| formula | symmetry | case | functional | E_vac − E_VBM [eV] | measured |
|---|---|---|---|---|---|
| monoclinic AgZnGaSe3 | Cm | (010) surface plane | r²SCAN | 5.82 | - |
| SnSe | I4mm | (110) surface | r²SCAN+rVV10 | 4.18 | SnSe (orthorhombic (GeS-type, Pnma)): ionisation energy 4.92 eV ((100) face, XPS secondary cut-off) |